In4TeSe2S (P3m1) by PBE+D3(BJ) (remark: without LO-TO splitting) → highest phonon wavenumber at q = 0 (without LO–TO splitting) 245 1/cm
Cu2ZnTiS4 (I-42m) by PBEsol (remark: without LO-TO splitting) → highest phonon wavenumber at q = 0 (without LO–TO splitting) 411 1/cm
fluorite-type SiO2 (Fm-3m) by PBEsol (remark: without LO-TO splitting) → highest phonon wavenumber at q = 0 (without LO–TO splitting) 608 1/cm [expt.: SiO2 (rutile (stishovite), P42/mnm): highest zone-centre phonon 967 cm⁻¹ (Raman scattering)]
TiWAs2 (Imm2), biaxial ε∥ = +0.5%, (010) plane by optB88-vdW (remark: without LO-TO splitting) → highest phonon wavenumber at q = 0 (without LO–TO splitting) 311 1/cm
Y2GaP3 (P-6m2) by PET-OMAD-S (machine-learned potential) (remark: without LO-TO splitting) → highest phonon wavenumber at q = 0 (without LO–TO splitting) 292 1/cm
In4Sb3P (P-43m) by r2SCAN (remark: without LO-TO splitting) → highest phonon wavenumber at q = 0 (without LO–TO splitting) 275 1/cm
B2 TiRu (Pm-3m), -2.4% biaxial strain parallel to (001), zero out-of-plane strain by PET-OMAD-S (machine-learned potential) (remark: without LO-TO splitting) → highest phonon wavenumber at q = 0 (without LO–TO splitting) 246 1/cm
trigonal Se (P3121) by r²SCAN+D3(BJ) (remark: without LO-TO splitting) → highest phonon wavenumber at q = 0 (without LO–TO splitting) 235 1/cm [expt.: highest zone-centre phonon 237 cm⁻¹ (Raman-active A1 mode)]
In2GaAs3 (I-4m2), +2.4% biaxial strain parallel to (001), zero out-of-plane strain by PBE+D4 (remark: without LO-TO splitting) → highest phonon wavenumber at q = 0 (without LO–TO splitting) 231 1/cm
CdZnO2 (P3m1), -1% biaxial strain in the (0001) plane by PET-OMat-S (machine-learned potential) (remark: without LO-TO splitting) → highest phonon wavenumber at q = 0 (without LO–TO splitting) 519 1/cm
WMo2 (P-3m1) by r2SCAN (remark: without LO-TO splitting) → highest phonon wavenumber at q = 0 (without LO–TO splitting) 242 1/cm
Cs2AuCoF6 (Fm-3m) by PET-OMat-S (machine-learned potential) (remark: without LO-TO splitting) → highest phonon wavenumber at q = 0 (without LO–TO splitting) 329 1/cm
HgIn (R-3m), +1.2% biaxial strain in the (0001) plane by PBEsol (remark: without LO-TO splitting) → highest phonon wavenumber at q = 0 (without LO–TO splitting) 127 1/cm
TaRhCo2 (P4/mmm), +1.5% biaxial strain parallel to (100), zero out-of-plane strain by PET-OMat-S (machine-learned potential) (remark: without LO-TO splitting) → highest phonon wavenumber at q = 0 (without LO–TO splitting) 227 1/cm
wurtzite gallium(III) nitride, uniaxial strain ∥ [1-100]: +2.4% by optB88-vdW (remark: without LO-TO splitting) → highest phonon wavenumber at q = 0 (without LO–TO splitting) 647 1/cm [expt.: unstrained GaN (P63mc): highest zone-centre phonon 692 cm⁻¹ (300 K, inelastic x-ray scattering)]
AlGaN2 (R-3m) by PBEsol (remark: without LO-TO splitting) → highest phonon wavenumber at q = 0 (without LO–TO splitting) 684 1/cm